Calculated properties

Compound & Symmetry & experimental value & Theory & Heat of formation [eV atom⁻¹] \\
\hline
orthorhombic Ag2SO4 & Fddd & formation enthalpy = -716 kJ/mol (298.15 K, evaluated thermochemical table) & PBE+D3 & -0.85 \\